First-principles data

crystal & symmetry & theory & magnetic moment [μB per atom] & lab value \\
\hline
B2 CoFe & Pm-3m & optB88-vdW & 2.2 & saturation moment per atom = 2.42 μB (magnetization) \\